Calculated properties

Formula & Symmetry & System & Theory & Result & expt. \\
\hline
AgBi$_2$O$_3$F & P2$_1$/m & neutral bismuth vacancy (next to 5 O), pure-element reservoirs, 28-atom supercell & SevenNet-0 (machine-learned potential) & E$_{form}$ 4.94 eV & - \\
shcherbinaite (V$_2$O$_5$) & - & manganese on the vanadium site, 1 out of 8 & r2SCAN+rVV10 & energy of substitution 3.87 eV & - \\
MoNi$_7$ & Amm2 & - & r2SCAN+rVV10 & calculated energy band gap 0.00 eV & - \\
LaSF & P-6m2 & (11-20) surface, 12.3 Å film & HSE12s & calculated energy band gap 2.82 eV & bulk LaSF (P4/nmm): band gap = 2.8 eV (optical absorption edge) \\